DFT results

| Crystal | Symmetry | System | experiment | Method | Volume [Å^3/atom] |
|---|---|---|---|---|---|
| chalcopyrite AgGaS2 | I-42d, #122 | -2% isotropic strain within the (001) plane | unstrained AgGaS2 (I-42d): volume = 21.15 Å³/atom (diffraction) | PET-OMAD-S+D3(BJ) (machine-learned potential) | 20.1 |
| ordered In0.8Ga0.2P | Imm2, #44 | +1.5% uniaxial strain parallel to [001] | - | DFT (PBEsol) | 24.4 |